Computed values

## intermetallic ZrNi3Zn9 [C2/m, No. 12]
r2SCAN meta-GGA results
calculated density: 8.06 g/cc
signed distance to the hull of all other phases (positive above): 5 meV per atom
cohesive energy (E_coh): 2.79 eV per atom
density of states at the Fermi level: 0.368 per eV per atom

## As1 Cu1 In2 S2 [I-4m2, No. 119]
HSE06 hybrid DFT results
calculated Eg (direct): 0.64 eV
calculated energy gap including spin-orbit interaction: 0.63 eV

## LiNi2O4 [Imma]
r2SCAN+U results
phonon mean free path at 50% cumulative lattice thermal conductivity at 300 K (BTE, r2SCAN+U): 88.4 nm
four-phonon scattering fraction for heat-carrying modes at 300 K from the Boltzmann transport equation with r2SCAN+U: 2.0 %

## vanadium boride (V3B2) [P4/mbm, No. 127]
r2SCAN meta-GGA results
calculated density: 5.93 g/cc
signed distance to the hull of all other phases (positive above): -61 meV per atom
cohesive energy (E_coh): 6.08 eV per atom
density of states at the Fermi level: 0.31 per eV per atom
experimental value: density = 5.75 g/cm³ (tetragonal, theoretical density)

## Cu2 In2 S3 Te1 [C2, No. 5]
AMSET without the carriers' screening of phonons (r2SCAN's bands fitted to HSE06's, with spin-orbit coupling) results
electron mobility at n = 10¹⁹ cm⁻³ and 600 K (AMSET): 189 cm² V⁻¹ s⁻¹

## copper magnesium indium sulfide (Cu2MgIn2S5) [C222_1, No. 20], (501) surface
r2SCAN meta-GGA results
specific surface energy: 0.59 J/m^2

## Ga4 Ge1 Sb2 Se1 [I-4, No. 82]
HSE06 hybrid DFT results
calculated Eg (direct): 0.82 eV
calculated energy gap including spin-orbit interaction: 0.65 eV

## cubic dimagnesium germanide
r2SCAN+rVV10 results
B0: 57 GPa
experimental value: bulk modulus = 54.6 GPa (Voigt average from measured stiffnesses)

## rubidium sodium tantalum oxide (RbNa2TaO4) [I-42m, No. 121]
Boltzmann equation in r2SCAN results
fraction of the phonon thermal conductivity carried by interband tunneling at 300 K (r2SCAN BTE): 8.08 %
ratio of the largest to the smallest principal lattice thermal conductivity at 300 K calculated with r2SCAN: 1.47
smallest principal value of the lattice thermal conductivity tensor at 300 K calculated with the r²SCAN functional: 2.14 W/(m·K)
r2SCAN average phonon linewidth-to-frequency ratio at 300 K: 3.2 %
orientation-averaged phonon thermal conductivity at 300 K from r²SCAN Boltzmann transport calculations: 2.81 W/(m·K)

## As1 Ga1 S1 Zn1 [R3m, No. 160]
DD-r2SCANH with spin-orbit coupling results
calculated VBM–CBM gap: 2.12 eV

## Ca2YbO3 [P-3m1], (10-12) surface
r2SCAN meta-GGA results
specific surface energy: 0.74 J/m^2

## SrZn2O3 [Cmc21]
HSE06 hybrid DFT results
calculated Eg (direct): 3.31 eV
calculated density: 5.16 g/cc
signed distance to the hull of all other phases (positive above): 7 meV per atom

## hexagonal rubidium hexafluorogermanate [P6_3mc, No. 186]
HSE06 with spin-orbit coupling results
Eg,dir − Eg (HSE06+SOC): 0.00 eV
HSE06 band gap reduction due to spin-orbit coupling: 0.01 eV

## As1 Sc3 Te2 [R-3m, No. 166], spin-orbit: if heavy
Eliashberg theory (on r2SCAN's linear response, with PBEsol's spin-orbit correction) results
Tc from the isotropic Eliashberg equations using r2SCAN with any SOC correction applied: 0.0 K
Tc (anisotropic Eliashberg, r2SCAN, any SOC correction included): 0.0 K
λep: 0.33
logarithmic average phonon frequency ω_log in r2SCAN, including any spin-orbit correction: 16.5 meV
linear specific heat coefficient γel (r2SCAN, incl. any SOC correction): 13.66 mJ/(mol K²)
λ⟨ω²⟩ (r2SCAN, with any SOC correction): 127 meV²

## Li2Ti4O9 [C2/m]
HSE06 hybrid DFT results
E_form: -2.99 eV per atom

## schiavinatoite (NbBO4)
first-order quasi-harmonic phonons in HSE06 (with r2SCAN's k-mesh correction) results
HSE06 volume at 300 K including vibrational effects: 8.85 Å3/atom
proportion of the positive thermal expansion contribution cancelled by negative-Grüneisen phonons at 300 K in HSE06: 2 %
experimental value: volume = 8.81 Å³/atom (diffraction)